Computed values

r²SCAN gives Al4CuRu [#65] a lattice parameter a of 4.404 Å, a b-axis length of 8.468 Å, a cell length c of 4.463 Å, a mass per unit volume of 5.439 g cm⁻³, a mean nearest-neighbour distance of 2.573 Å and a shortest center-to-vertex distance in the Al coordination polyhedron of 2.557 Å. GGA-PBE gives ZrHf3C3N [#47] a mean atomic volume of 12.5 Å3/atom. rev-vdW-DF2 gives Pb2BiTaO6 [Pmm2] a mass per unit volume of 8.816 g cm⁻³, a mean nearest-neighbour distance of 2.095 Å, a lattice parameter a of 3.942 Å, a b-axis length of 7.974 Å, a cell length c of 5.395 Å and a mean distance between the bismuth site and the 5 closest atoms of 2.288 Å. LAK predicts that PbMnIn2Te4 [#121] (remark: doubtful: it includes the strain energy of another functional's geometry) has an E_f of -0.20 eV/atom. PBEsol+D3(BJ) gives Li2AuSn [F-43m] (on the lattice of Li2AuGe) a density of states within about 0.2 eV of the Fermi energy of 0.211 states/eV per atom and a mean magnitude of the group velocity on the Fermi surface of 11.71 10⁵ m/s. GGA-PBE predicts that β-CuBr has a polycrystalline shear modulus in the Voigt-Reuss-Hill approximation of 11.75 GPa, a VRH-averaged elastic modulus E of 32.28 GPa, an elastic stiffness c11 of 58.15 GPa, an elastic stiffness c12 of 36.00 GPa and an elastic stiffness c13 of 31.43 GPa. GW (G0W0@PBE) predicts that cubic perovskite TiPbO3 has a calculated electronic band gap of 2.83 eV. PET-OMat-S (machine-learned potential) gives Pb2SiGe3 [Cm] (+2.4% uniaxial strain along [001]) a strain energy per atom of 2.388 meV atom⁻¹ and a stress along the uniaxial loading direction (positive for tension) of 1.101 GPa. PET-OMAD-S (machine-learned potential) gives YSc2Al3N6 [C2/m] (-2% biaxial strain in the (001) plane) a mean atomic volume of 10.1 Å3/atom. GGA-PBEsol gives wurtzite AlN [P63mc] (-1.2% uniaxial strain along [0001]) a mean atomic volume of 10.4 Å3/atom. Experimentally, unstrained AlN (P63mc) has a volume of 10.43 Å³/atom (diffraction). PET-MAD-S 1.6 (machine-learned potential) gives WTaGe2Si2 [#12] (remark: without LO-TO splitting) a top zone-centre optical mode of 333 cm⁻¹. optB88-vdW predicts that CrAs [P63/mmc] has a net magnetization of 1.21 μB per atom. In experiments on CrAs (zincblende, F-43m), the saturation moment per atom is 1.5 μB (film, 300 K, epitaxial on GaAs(001), field in plane, SQUID magnetometry). PBE+D3(BJ) predicts that Bi2IBr [Cm] has a mean atomic volume of 37.1 Å3/atom. GFN1-xTB (tight binding) predicts that InGa4AlN6 [P3m1] has a mean atomic volume of 13.5 Å3/atom. HSE06 predicts that SnTiCaSrO6 [#99] has a calculated smallest direct gap of 3.886 eV. GGA-PBEsol predicts that AlIr [#156] (-2% biaxial strain in the (0001) plane) has a density of states within about 0.2 eV of the Fermi energy of 0.571 states/eV per atom.